Computed values

1. BaBiPd$_2$Sb (Pmm2), +2.4% biaxial strain in the (001) plane, other dimensions held: WC density of states within about 0.2 eV of the Fermi level 0.576 states/eV per atom
2. CdHgS$_3$Zn (P3m1), -3.6% biaxial strain in the (0001) plane: PBE0 calculated band gap 1.93 eV
3. aktashite (As$_4$Cu$_6$Hg$_3$S$_{12}$): DFT-PBE volume 21.3 Å³ per atom; vs experimental value: volume 20.31 Å³/atom (diffraction)
4. AlPS4 (I222): DFT (LDA) (remark: doubtful: it includes the strain energy of another functional's geometry) formation energy -0.65 eV per atom
5. NbSe$_3$TeW (P3m1): vdW-DF (remark: doubtful: it includes the strain energy of another functional's geometry) formation energy -0.44 eV per atom
6. Cs2InBiCl6 (P4/mmm), +1.5% shear strain between [110] and [001]: DFT-r2SCAN (remark: doubtful) density of states within about 0.2 eV of the Fermi level 0.165 states/eV per atom
7. InKSe$_2$ (I$\bar{4}$2d), +2% biaxial strain in the (001) plane, other dimensions held: PBEsol+D3(BJ) electron effective mass 0.27 electron masses
8. h-boron nitride, +1.5% biaxial strain in the (0001) plane: rev-vdW-DF2 calculated band gap 3.37 eV; vs experimental value: unstrained BN (hexagonal, P63/mmc): band gap 6.4 eV (approximate)
9. CoCuPd (P$\bar{3}$m1), +0.75% biaxial strain in the (0001) plane: EAM (force field) volume 13.0 Å³ per atom
10. BaMgAgN (F-43m): DFT-PBEsol (remark: without LO-TO splitting) highest zone-center phonon 166 cm⁻¹
11. cadmium zirconate (R3c): DFT-PBE electron effective mass 0.42 electron masses
12. ordered Hg$_{0.5}$Zn$_{0.5}$S$_{0.5}$Te$_{0.5}$ (R3m): MACE-MPA-0 (machine-learned potential) formation energy -0.29 eV per atom
13. AgBiEu (P6$_3$/mmc), +3% biaxial strain in the (0001) plane: DFT-PBEsol volume 26.9 Å³ per atom; vs experimental value: unstrained AgBiEu (P63/mmc): volume 27.94 Å³/atom (diffraction)
14. AuCdSi$_8$ (Cmmm): PET-OMat-S (machine-learned potential) (remark: doubtful: it relaxed to a cell whose proportions differ from the given one's by over 8%) lowest optical phonon at the zone centre (negative if imaginary) 40.90 cm⁻¹
15. MgFe2O4 (I41/amd), +1.6% biaxial strain in the (100) plane: rigid-ion Morse (force field) (remark: doubtful) energy relative to the unstrained cell 5.012 meV/atom, mean in-plane stress, positive in tension 4.841 GPa
16. hexagonal lanthana, -2.4% biaxial strain in the (0001) plane: DFT-PBE (remark: without LO-TO splitting) highest zone-center phonon 442 cm⁻¹; vs experimental value: unstrained La2O3 (P-3m1): highest zone-centre phonon 408 cm⁻¹ (single crystal, Raman spectroscopy)
17. In4GaAlN6 (Cm): DFT (LDA) calculated smallest direct gap 0.649 eV
18. ordered ZrS$_{0.5}$Se$_{1.5}$ (P$\bar{3}$m1): r²SCAN+D3(BJ) formation energy -1.47 eV per atom
19. Hf2SSe3 (P3m1), -1% biaxial strain in the (0001) plane: PBE+D3(BJ) energy relative to the unstrained cell 2.220 meV/atom, mean in-plane stress, positive in tension -1.528 GPa
20. AlGaO$_3$ (Pm$\bar{3}$m): DFT (LDA) formation energy -1.94 eV per atom
21. rock-salt chromium nitride: DFT-PBE (remark: not the ground state; without LO-TO splitting) highest zone-center phonon 223 cm⁻¹; vs experimental value: CrN (Fm-3m): highest zone-centre phonon 403 cm⁻¹ (film, 300 K, far-infrared ellipsometry)
22. BrINbO, sheet, -0.75% biaxial strain in its plane: DFT-PBEsol hole mass (harmonic mean over directions) 5.744 m_e, energy relative to the unstrained cell 1.169 meV/atom, mean in-plane stress, positive in tension -0.809 N/m
23. CdZn3S4 (P3m1), +0.75% biaxial strain in the (10-10) plane: HSE06@PBE calculated band gap 2.43 eV; vs experimental value: Cd0.25Zn0.75S (alloy, P63mc): band gap 3.2 eV (film, optical absorption)
24. GaBi (P4/mmm): DFT-PBE density of states within about 0.2 eV of the Fermi level 0.486 states/eV per atom, mean Fermi velocity 9.959 10⁵ m/s, shear modulus (Hill average) 8.23 GPa, Young's modulus (Hill average) 23.17 GPa, elastic constant C11 72.69 GPa, elastic constant C12 25.31 GPa